compound, space group, system, method, result, observed
Hf₅Hg, P4/mmm, -, r²SCAN, DOS within ~0.2 eV of E_F 1.056 states/eV per atom, -
MgAgVO₄, I4̄, -, HSE, formation energy -2.11 eV/atom, -
In₂GaAlSb₄, Pmm2, -, TASK, conduction-band effective mass 0.05 m0, -
Pt2Ge2TeS, P21, at 5 GPa, GGA-PBEsol, atomic volume 18.1 Å³/atom, -
4H-ZnS, -, uniaxial strain ε = -1% along [0001], LDA, atomic volume 18.4 Å³/atom, "unstrained ZnS (4-layer polytype, P63mc): volume 19.81 Å³/atom (diffraction)"
Cu₂AlSi, Fm3̄m, -, GGA-PBEsol, min. optical phonon freq. at Γ (imag. as negative) 81.77 cm^-1, -
RhCu₃, Pmmm, using the AuCu₃ cell parameters, SCAN, magnetization M 0.18 μB/atom, -
Y2ScRh3, P4/mmm, -, GGA-PBEsol, ρ_0λ within the basal plane 14.51 10⁻¹⁶ Ω m²; c-axis resistivity–mean free path product 13.16 10⁻¹⁶ Ω m²; ν_H 0.359; isotropic aggregate V_P 4.790 km/s; polycrystalline shear wave velocity 2.245 km/s; elastic Debye temperature θ_D 285.7 K, -